DFT results

* AuAl3In2Se8 (space group P-4), in the AgAl3In2Se8 lattice: DFT-PBEsol onset of strong absorption (10 per μm) 2.231 eV, reflectance at 589 nm 29.09 %, refractive index at 589 nm 3.290, extinction coefficient at 589 nm 0.392, refractive index at 193 nm 1.889, extinction coefficient at 193 nm 2.230
* ordered TaW4.5Mo0.5 (space group P-3m1), -0.8% equibiaxial strain in (11-20): DFT-r2SCAN lattice constant a 4.484 Å, lattice constant c 10.99 Å, density 18.20 g/cm³, mean distance to the nearest neighbour 2.724 Å, shortest distance from Mo to its first shell of neighbours 2.709 Å, longest distance from Mo to its first shell of neighbours 2.756 Å
* Co4Pt5Cu (space group P4/mmm), +1% biaxial strain in the (001) plane: EAM (force field) volume 12.9 Å³/atom
* BiO2 (space group C2/c): DFT-r2SCAN volume 14.3 Å³/atom; vs observed: volume = 13.98 Å³/atom (diffraction)
* Mn2Ag3 (space group I4/mmm): MACE-MPA-0 (machine-learned potential) (remark: not the ground state) bulk modulus 91 GPa
* Li2Bi2O2SSe (space group P4mm): DFT (LDA) volume 16.2 Å³/atom
* MgPbSnTe3 (space group P3m1): MACE-MPA-0 (machine-learned potential) bulk modulus 40 GPa
* CdHgZn2Se4 (space group Pm): CAM-B3LYP computed band gap 3.80 eV
* GdYIn2Al4 (space group P4/mmm): DFT-PBEsol lattice constant a 4.378 Å, lattice constant c 8.574 Å, density 5.899 g/cm³, mean distance to the nearest neighbour 3.063 Å
* ZnAl2SnO6 (space group R3): MACE-MPA-0 (machine-learned potential) shear modulus (Hill average) 85.13 GPa, Young's modulus (Hill average) 221.2 GPa, elastic constant C11 341.0 GPa, elastic constant C12 151.6 GPa, elastic constant C13 95.40 GPa, elastic constant C33 298.0 GPa
* Mg2ZnCdSeTe3 (space group Pm): DFT-PBEsol mean electron effective mass 0.13 m_e
* Pd5Sn (space group Pmmn), in the Pd5Al lattice: WC density of states within about 0.4 eV of the Fermi level 0.711 states/eV per atom
* HfZn3AlGa2 (space group P1): DFT-r2SCAN formation energy -0.18 eV/atom
* NaLa2TlSe3S (space group P1): DFT-PBEsol formation energy -1.57 eV/atom
* LiScTi2O6 (space group R3): DFT-PBEsol mean electron effective mass 1.63 m_e
* C6Al2Cl10N2S4 (space group P-1), at 6 GPa: PET-MAD-S 1.6+D3(BJ) (machine-learned potential) volume 17.2 Å³/atom; vs observed: C6Al2Cl10N2S4 (P-1) at ambient pressure: volume = 22.63 Å³/atom (293 K, diffraction)